Simulation summary

GGA-PBEsol predicts that CuAlOS [#160] has a density of states within about 0.2 eV of the Fermi energy of 0.119 states/eV per atom.
GGA-PBE gives MnN [#119] a net spin moment of 0.0 μB per atom.
GGA-PBE predicts that YNi4Ga4Al4 [I4/mmm] has a unit cell dimension a of 8.616 Å and a c lattice constant of 5.070 Å.
PET-OMat-S+D3(BJ) (machine-learned potential) gives WMo$_{3}$S$_{8}$ [#44] a K$_{0}$ of 59 GPa.
LAK predicts that BiPSe$_{4}$ [#63] has a hole effective mass (harmonic mean over directions) of 0.977 m₀.
GGA-PBEsol predicts that a nanosheet of PdNb$_{2}$Se$_{6}$ has an E$_{vac}$ − E$_{F}$ of 5.2 eV.
GGA-PBEsol predicts that InNaO [P4/mmm] (remark: doubtful: it includes the strain energy of another functional's geometry) has an E$_{form}$ of -0.9 eV atom⁻¹.
PET-OMAD-S (machine-learned potential) gives SiGe [Imm2] (remark: without LO-TO splitting) a highest phonon wavenumber at q = 0 (without LO–TO splitting) of 474 1/cm. Measurements on Si0.5Ge0.5 (diamond-type random alloy, Fd-3m) find a highest zone-centre phonon of 490 cm⁻¹ (film, 300 K, Raman scattering).
r²SCAN gives Ni [Fm-3m] a density of states within about 0.2 eV of the Fermi energy of 1.253 states/eV per atom, a Fermi velocity averaged over the Fermi surface of 3.511 10⁵ m/s, a spin polarization ratio near the Fermi energy of -77.15 %, a G$_{VRH}$ of 109.7 GPa, a VRH Young's modulus of 282.7 GPa and a single-crystal elastic constant C11 of 315.9 GPa. In experiments on it, the shear modulus is 76 GPa (electroformed), the Young's modulus is 207 GPa and the C11 is 248.1 GPa (fcc, 298 K).
GGA-PBEsol predicts that SrCoOSe [#63] has a density of states within about 0.2 eV of the Fermi energy of 0.650 states/eV per atom, a spin polarization ratio near the Fermi energy of -38.54 % and a max. atomic spin moment m$_{s}$ of 2.044 μ_B.
TPSS gives HfZrO$_{4}$ [#166] (remark: doubtful: it includes the strain energy of another functional's geometry) an E$_{form}$ of -3.5 eV atom⁻¹.
r²SCAN gives Li$_{2}$RhAl [#216] an atomic volume of 13 A^3/atom. In experiments on it, the volume is 13.57 Å³/atom (diffraction).